Calculated properties

GFN1-xTB (tight binding) run on AuCu5I6 in P3m1, +1% biaxial strain in the (11-20) plane finished: calculated smallest direct gap = 1.880 eV
GGA-PBEsol run on Mg4MnN4 in P-43m (remark: doubtful) finished: magnetic moment = 0.33 μB per atom
GFN1-xTB (tight binding) run on trigonal SnSi5 in #156, with the lattice vectors of GeSi5 finished: shear modulus (Hill average) = 31.85 GPa, Young's modulus (Hill average) = 86.40 GPa, elastic constant C11 = 146.5 GPa, elastic constant C12 = 79.44 GPa, elastic constant C13 = 69.11 GPa, elastic constant C33 = 175.7 GPa
PET-OMat-S (machine-learned potential) run on monoclinic Ti4Si3Ge in #10, (001) in-plane biaxial strain of -1.2% finished: volume = 14.9 Å³ per atom
rev-vdW-DF2 run on 2H-tungsten diselenide finished: shear modulus (Hill average) = 37.71 GPa, Young's modulus (Hill average) = 90.60 GPa, elastic constant C11 = 191.5 GPa, elastic constant C12 = 38.06 GPa, elastic constant C13 = 11.44 GPa; vs experimental value: WSe2 (P63/mmc): Young's modulus = 258.6 GPa (monolayer)
GGA-PBEsol run on trigonal Co2Cu in #164, (0001) in-plane biaxial strain of +2% finished: lattice constant a = 2.515 Å, lattice constant c = 6.033 Å, density = 9.117 g/cm³, mean distance to the nearest neighbour = 2.427 Å, shortest distance from Cu to its first shell of neighbours = 2.515 Å, longest distance from Cu to its first shell of neighbours = 2.530 Å
PW91 run on cubic indium(III) fluoride in #221 (remark: doubtful) finished: hole mass (harmonic mean over directions) = 3.226 m_e
PET-OMat-S (machine-learned potential) run on cubic Eu2HgAl in #225 finished: lowest optical phonon at the zone centre (negative if imaginary) = 62.31 cm⁻¹
PBE+D3(BJ) run on trigonal Sn3SSe5 in #156, (0001) in-plane biaxial strain of +1% finished: lattice constant a = 3.850 Å, lattice constant c = 17.72 Å, density = 5.715 g/cm³, mean distance to the nearest neighbour = 2.712 Å, shortest distance from Se to its first shell of neighbours = 2.728 Å, longest distance from Se to its first shell of neighbours = 2.735 Å
MS2 run on hexagonal NbMoS2Se2 in #187 finished: density of states within about 0.2 eV of the Fermi level = 0.502 states/eV per atom
GGA-PBE run on HfTiTaN3 in P3m1 finished: volume = 10.7 Å³ per atom
GGA-PBE run on orthorhombic TiCoSi in #62 finished: volume = 13.1 Å³ per atom
r²SCAN run on Zn4TeSSe2 in P3m1, -2% biaxial strain in the (0001) plane finished: hole mass (harmonic mean over directions) = 0.319 m_e, energy relative to the unstrained cell = 7.825 meV/atom, mean in-plane stress, positive in tension = -2.712 GPa
GGA-PBE run on A-type yttria in #164 finished: shear modulus (Hill average) = 42.70 GPa, Young's modulus (Hill average) = 116.3 GPa, elastic constant C11 = 240.6 GPa, elastic constant C12 = 137.1 GPa, elastic constant C13 = 93.05 GPa; vs experimental value: Y2O3 (Ia-3): shear modulus = 65 GPa, Young's modulus = 176 GPa (polycrystal, compiled measured moduli)
MS2 run on tetragonal InAlO3 in #140 finished: calculated band gap = 0.85 eV
LDA run on hexagonal NiHI in #194, +1.5% strain along [0001], no Poisson relaxation (remark: doubtful) finished: density of states within about 0.2 eV of the Fermi level = 0.520 states/eV per atom